| compound | symmetry | method | volume [Å³/atom] | observed |
|---|---|---|---|---|
| Tl2HgGeTe4 | I-42m | r2SCAN+rVV10 | 32 | volume 30.85 Å³/atom (175 K, diffraction) |
| EuSnF7 | P2_1 | DFT (r2SCAN) | 16 | volume 15.08 Å³/atom (293 K, diffraction) |
| SrLaCrO4 | I4mm | r2SCAN+U | 13 | - |
| SrMoO3 | P-1 | r2SCAN+U | 13 | - |
| Ba3BiO6 | P2_1/c | DFT (r2SCAN) | 18 | - |
| BaCaAlF7 | P2/c | DFT (r2SCAN) | 13 | volume 13.59 Å³/atom (293 K, diffraction) |
| Bi3ScO6 | R-3 | DFT (r2SCAN) | 16 | - |
| SrAl2(P2O7)2 | P-1 | DFT (r2SCAN) | 11 | - |
| NaEuCu2F8 | I422 | DFT (r2SCAN) | 13 | - |
| La2Be2GeO7 | P-42_1m | DFT (r2SCAN) | 12 | volume 12.26 Å³/atom (diffraction) |
| YScS3 | Pnma | DFT (r2SCAN) | 21 | - |
| Ca3SiO | Imma | DFT (r2SCAN) | 21 | Ca3SiO (Pnma): volume 20.98 Å³/atom (diffraction) |
| olivine LiScGeO4 | - | DFT (r2SCAN) | 11 | - |
| nickel trifluoride | R-3 | r2SCAN+U | 11 | - |
| magnesium ferrite | Cmcm | r2SCAN+U | 10 | MgFe2O4 (P4122): volume 9.98 Å³/atom (diffraction) |
| AgInF4 | P2_1/c | DFT (r2SCAN) | 15 | - |
| TlCu(SeO4)(OH) | P21/m | DFT (r2SCAN) | 14 | volume 13.69 Å³/atom (diffraction) |
| Cs2Li14Pb3O14 | Immm | DFT (r2SCAN) | 11 | - |
| BaAg2Te2 | Pnma | r2SCAN+rVV10 | 30 | - |
| YZn5 | P6/mmm | DFT (r2SCAN) | 17 | volume 17.00 Å³/atom (diffraction) |
| Sc3As2 | Pnma | DFT (r2SCAN) | 20 | volume 20.49 Å³/atom (diffraction) |
| CsCdPO4 | P21 | DFT (r2SCAN) | 18 | volume 17.27 Å³/atom (100 K, diffraction) |
| scotlandite (lead(II) sulfite) | - | DFT (r2SCAN) | 15 | volume 14.77 Å³/atom (diffraction) |
| K3YSi2O7 | P6_3/mmc | DFT (r2SCAN) | 16 | - |